## ReSTe, sheet
WC results
density of electronic states g(E) within roughly 0.2 eV on either side of the Fermi level: 0.779 states/eV per atom

## ZrSnS4, sheet
DFT-PBEsol results
electron affinity: 6.3 eV

## rhombohedral carbon (C) (space group R-3m, No. 166), +2.4% biaxial strain in the (0001) plane
vdW-DF2 results
E_strain: 33.80 meV/atom
avg. in-plane stress (+ = tension): 23.28 GPa

## CoNiSi4 (space group P4/mmm), +2% biaxial strain in the (001) plane, other dimensions held
DFT-PBEsol results
lowest Γ-point phonon frequency excluding acoustic modes (imaginary reported as negative): 169.4 cm^-1

## CuMoP2S6 (space group C2)
rev-vdW-DF2 results
V/N: 19 A^3/atom

## ReO3-type tungsten trioxide, +1% biaxial strain in the (001) plane
PET-OMat-S (machine-learned potential) results
E_strain: 5.371 meV/atom
avg. in-plane stress (+ = tension): 5.858 GPa

## rhombohedral Sc₂GaAlO₆ (scandium gallium aluminum oxide) (space group R3, No. 146)
DFT-PBEsol results
ΔEf: -3.0 eV per atom

## hexagonal NbTaC₂ (niobium tantalum carbide) (space group P-6m2, No. 187)
PET-OMat-S (machine-learned potential) results
ΔEf: -0.4 eV per atom

## dhcp Pd (space group P63/mmc), +3% biaxial strain in the (0001) plane, other dimensions held
GFN1-xTB (tight binding) results
remark: without LO-TO splitting
maximum zone-center phonon frequency (no LO-TO splitting): 168 cm^-1

## L12 Pt₃Fe (space group Pm-3m, No. 221)
DFT-r2SCAN results
remark: not the ground state
density of electronic states g(E) within roughly 0.2 eV on either side of the Fermi level: 0.768 states/eV per atom
DOS spin polarization near EF: -21.40 %
maximum site-projected spin moment: 3.523 Bohr magnetons
observed: ordered moment = 3.3 μB (Cu3Au type, for Fe, atomically ordered, neutron diffraction)

## fcc copper
DFT-PBE results
V/N: 12 A^3/atom
observed: volume = 11.83 Å³/atom (diffraction)

## tetragonal Ag₂AlGaSe₄ (silver aluminum gallium selenide) (space group I-4, No. 82)
DFT-r2SCAN results
lowest Γ-point phonon frequency excluding acoustic modes (imaginary reported as negative): 26.34 cm^-1